Calculated properties

Formula; Space group; System; Theory; Remark; Result; expt.
NbSnS4; P3m1; V substituting for Nb, 1 in 4; rev-vdW-DF2; -; "density of states within about 0.4 eV of the Fermi energy 0.315 states/eV per atom; electron spin polarization in an energy window around EF 21.76 %; total spin moment per cell 2.499 μ_B; maximum spin magnetic moment on a single atom 1.607 μ_B"; -
alpha-Ga2O3; R-3c; (0001) surface, 13.5 Å film; PET-MAD-S 1.6+D3(BJ) (machine-learned potential); -; γ_surf 1.45 J m-2; -
B1 lanthanum arsenide; -; -; r²SCAN; -; mean atomic volume 29.8 Å³ per atom; volume 29.09 Å³/atom (diffraction)
ilmenite NiTiO3; R-3; (0001) surface, 4.5 Å film; r²SCAN; not the ground state; VBM depth below vacuum 2.32 eV; -